Simulation summary

crystal; space group; case; method; remark; theoretical electronic band gap [eV]; expt.
AgLi3H8N4; I-4; -; vdW-DF-C09; -; 1.84; -
Hf3TiO8; Amm2; -; HSEsol; -; 4.23; -
yttrium orthoaluminate; R-3c; -; LDA; -; 5.03; -
rutile tin dioxide; -; -; PBEsol; doubtful: two programs disagree under PBEsol; 0.88; band gap 3.5 eV (approximate)
hafnium titanate; I-4m2; biaxial ε_∥ = +2%, (001) plane; rSCAN; -; 2.49; HfTiO4 (orthorhombic, Pbcn): optical gap 3.42 eV (film, as deposited, indirect allowed transition, XPS Hf:Ti 0.48:0.52, optical absorption)
Ca3BN3; P4/mmm; [100] axis strained uniaxially by +1.5%; LDA; -; 0.46; -
In2Ga2Se3Te; P3m1; -; HSE06@PBE; -; 0.73; -
KLaHfTiO6; F-43m; at 8 GPa; rSCAN; -; 2.93; -
Hf4AlGa; I422; -; PBEsol; -; 0.00; -
TiRuO4; P21/c; +3% biaxial strain in the (010) plane; PBE; -; 0.00; -
Na2TaNbO6; P4mm; -; PBE0@PBE; -; 4.29; -
GeSi4C4Sn; P3m1; +0.8% biaxial strain in the (11-20) plane; GFN1-xTB (tight binding); -; 0.00; -
Ba2Hf2O5S; Pmmm; at 12 GPa; PBE; -; 2.14; -
Ga3AlO6; R32; R32 atomic arrangement with 38% mixed pairs; HSE06@PBE; -; 4.69; Al0.5Ga1.5O3 (alloy, monoclinic beta, C2/m): band gap 5.15 eV (film, XPS energy loss onset)
cuprite copper(I) oxide; -; -; r2SCAN; -; 0.79; band gap 2.0 eV (bulk)
In3Al3PAs5; Cm; -; PBEsol; -; 0.72; -
YSc2N3; P-3m1; -; r2SCAN; -; 0.35; -
GaBSb2; P-4m2; -; optB88-vdW; -; 0.00; -
HfCrN2; P4/mmm; -; PBE; -; 0.00; -
NaLuS2; R-3m; -; PBEsol+D3; -; 1.96; -
FeCoNi2B4; Pmm2; applied [100]–[010] shear of +3%; PBE; -; 0.00; -
Pb2ZrSnO6; P4mm; -; vdW-DF-C09; -; 2.37; -
orthorhombic barium metaplumbate; -; starting space group Imma; r2SCAN; -; 0.39; -
fluorite-type SiO2; Fm-3m; -; HSE06@PBE; -; 3.28; SiO2 (phase not stated): band gap 9.0 eV (300 K)
tetragonal tungsten(VI) oxide; P4/ncc; -; PBE; -; 0.78; WO3 (P21/c): band gap 2.6 eV (n-type)
antifluorite Mg2Ge; Fm-3m; -; GW (G0W0 from PBE); -; 0.53; band gap 0.55 eV (polycrystal, thermal gap, extrapolated to 0 K)
MgSn2CdO4; Pm; -; PBE; -; 0.77; -
MnCo2; P-3m1; [1-100] axis strained uniaxially by +1%; r2SCAN; -; 0.00; -
CdZnCl4; -; freestanding sheet, keeping the MgZnCl4 lattice; HSE06; -; 5.78; -
In4Ga4SSe7; Pm; -; PBEsol+D3(BJ); -; 0.40; -
tin tetrabromide; P-43m; -; GW (G0W0 from PBE); -; 4.10; -
cadmium selenide; P6_3mc; keeping the CdS lattice; HSE06@PBE; -; 1.80; unstrained CdSe (α, P63mc): band gap 1.74 eV (298 K)